Simulation summary

| crystal | space group | functional | remark | calculated E_g [eV] | experiment |
|---|---|---|---|---|---|
| K3Dy3US8 | R-3m | HSE06 | 4f levels left out | 2.7 | - |
| GaO4Rh | P2_1/c, No. 14 | HSE06 | - | 1.0 | - |
| calcium manganese oxide (CaMnO3) | Cmcm, No. 63 | HSE06 | - | 2.7 | CaMnO3 (Pnma): optical gap 1.55 eV (at room temperature, from the onset of optical conductivity) |
| Rb2Tb2PuS6 | C2/m | HSE06 | 4f levels left out | 2.1 | - |